When Co2NbGe2 (I4/mmm) is calculated with rev-vdW-DF2 (remark: doubtful: it includes the strain energy of another functional's geometry), the ΔEf is -0.18 eV per atom.
When KBaP (#216) (-1.2% biaxial strain in the (110) plane) is calculated with DFT-LDA, the me* is 0.24 m0.
When MgAlInHfO₆ (#146) is calculated with WC, the hole effective mass (harmonic mean over directions) is 2.966 m0.
When HfSn2Se6 (C2/m) is calculated with r2SCAN+rVV10 (remark: doubtful), the hole effective mass (harmonic mean over directions) is 0.550 m0.
We ran r2SCAN meta-GGA on Ga₂Al₄N₅As (#8) and found that its volume is 12.3 Å^3/atom.
When Zn₂HgSe₃ (#1) (on the lattice of Zn2HgS3) is calculated with r2SCAN meta-GGA, the me* is 0.42 m0.
We ran DFT (PBEsol) on Fe₉Al₂Ge (#164) and found that its S-wave velocity of the polycrystalline material is 3.077 km/s and its Debye temperature derived from elastic moduli is 453.7 K.
When VAu₂ (#63) (+2.4% biaxial strain in the (010) plane) is calculated with r2SCAN meta-GGA (remark: doubtful: the result may have an error that comes from the set-up or the analysis), the maximum local spin moment is 2.339 μB.
When NaLiPb2Cl6 (R3) (on the lattice of NaLiSn2Cl6) is calculated with DFT (PBEsol), the Debye temperature derived from elastic moduli is 155.4 K.
When C6H6N4O2 (P-1) (+1% biaxial strain in the (100) plane) is calculated with rVV10, the volume is 9.2 Å^3/atom. In experiments on unstrained C6H6N4O2 (P-1), the volume is 9.31 Å³/atom (153 K, diffraction).
When C₂H₈FN₄O₄P (#9) (-1.5% uniaxial strain along [001]) is calculated with r2SCAN+D3(BJ) (remark: doubtful), the me* is 3.36 m0.
When Cu₃SbSe₄ (#42) is calculated with DFT (PBEsol), the mean density of states in a window of roughly ±0.4 eV centred on EF is 0.389 states/eV per atom.
When Nb₃Pd₂ (#139) is calculated with rMS-RPBEl, the mean density of states in a window of roughly ±0.2 eV centred on EF is 0.741 states/eV per atom.
We ran SCAN on Pt6GeSi2 (Cmcm) and found that its mean density of states in a window of roughly ±0.4 eV centred on EF is 0.257 states/eV per atom.
When gallium dibromide (#8) (on the lattice of GaI2) is calculated with DSH, the theoretical band gap is 5.82 eV.
We ran B3PW91 on Sb2STe2 (P2/m) (+2% uniaxial strain along [010]) and found that its theoretical minimum direct band gap is 0.948 eV and its median photon energy of the optical transitions is 2.614 eV.
We ran r2SCAN+rVV10 on YInSe₃ (#160) (remark: doubtful: it includes the strain energy of another functional's geometry) and found that its ΔEf is -1.41 eV per atom.
We ran rVV10 on AuC₂N₃ (#63) (remark: without LO-TO splitting) and found that its top zone-centre optical mode is 2349 cm^-1.
When Zr5MnSb3 (P63/mcm) (no spin) is calculated with DFT (PBEsol), the mean density of states in a window of roughly ±0.4 eV centred on EF is 0.810 states/eV per atom and the ΔE vs. FM start is 19.90 meV per Mn atom.
We ran SevenNet-l3i5 (machine-learned potential) on SrLa2PbO6 (R-3) and found that its volume is 17.2 Å^3/atom.
When TaRhCoZn (I-4m2) is calculated with BEEF-vdW, the ΔEf is -0.35 eV per atom.
We ran r2SCAN+rVV10 on IrCuZnGa (#119) (+2.4% biaxial strain in the (001) plane) and found that its mean density of states in a window of roughly ±0.2 eV centred on EF is 0.331 states/eV per atom and its Fermi velocity averaged over the Fermi surface is 7.418 10⁵ m/s.
We ran r2SCAN meta-GGA on Zr₆AgAu (#200) and found that its mean density of states in a window of roughly ±0.2 eV centred on EF is 1.067 states/eV per atom.
When ZrS (P4/nmm) (+2% uniaxial strain along [100]) is calculated with DFT-LDA, the mean density of states in a window of roughly ±0.2 eV centred on EF is 0.641 states/eV per atom, the Fermi velocity averaged over the Fermi surface is 5.275 10⁵ m/s, the energy relative to the unstrained structure is 1.938 meV atom⁻¹ and the uniaxial tensile stress (negative in compression) is 2.090 GPa.